Calculated properties

Task: estimate the MACE-MPA-0 (machine-learned potential) result for YNbO4 (yttrium niobium oxide) [Pmn21, no. 31].
Answer: heat of formation -3.07 eV atom⁻¹

Q: What does PBE give for Zn2Mg2S3Se [P3m1, no. 156]?
A: The hole effective mass mh* harmonically averaged over directions is 0.433 m_e.

Q: What does PET-OMAD-S (machine-learned potential) give for RuSi (ruthenium silicide) [P213, no. 198] (in the CoSi lattice) (remark: without LO-TO splitting)?
A: The highest-frequency Γ mode without LO–TO splitting is 561 1/cm.

Q: What does PBEsol give for Na2Ge2Se5 [Cmcm, no. 63] ([010] axis strained uniaxially by -2.4%)?
A: The unit-cell edge length a is 13.50 angstrom, the b is 13.05 angstrom, the lattice parameter c is 11.00 angstrom, the mass per unit volume is 4.016 g/cm3, the average nearest-neighbor distance is 2.488 angstrom and the shortest center-to-vertex distance in the Se coordination polyhedron is 2.303 angstrom.
In the lab, Na2Ge2Se5 (Cmcm) shows a = 13.507, b = 13.363, c = 11.034 Å (diffraction, on the paper's own axes). In the lab, unstrained Na2Ge2Se5 (orthorhombic, first modification) shows a density of 4.07 g/cm³ (X-ray density).

Task: estimate the LDA result for Sc2Ge2Te5 [P-3m1, no. 164] ((0001)-plane biaxial strain: -3%).
Answer: cell volume per atom 26.1 Å3/atom

Q: What does PET-OMAD-S (machine-learned potential) give for InBN2 [P3m1, no. 156]?
A: The heat of formation is 0.05 eV atom⁻¹.

Task: estimate the RPBE result for HfTiN2 (hafnium titanium nitride) [P4/mmm, no. 123].
Answer: density of electronic states g(E) within roughly 0.2 eV on either side of the Fermi level 0.427 states/eV per atom and average Fermi velocity 7.157 10⁵ m/s

Q: What does PET-OMAD-S+D3(BJ) (machine-learned potential) give for BaSrHf2O6 [P4/mmm] (+1% uniaxial strain along [110])?
A: The cell volume per atom is 13.9 Å3/atom.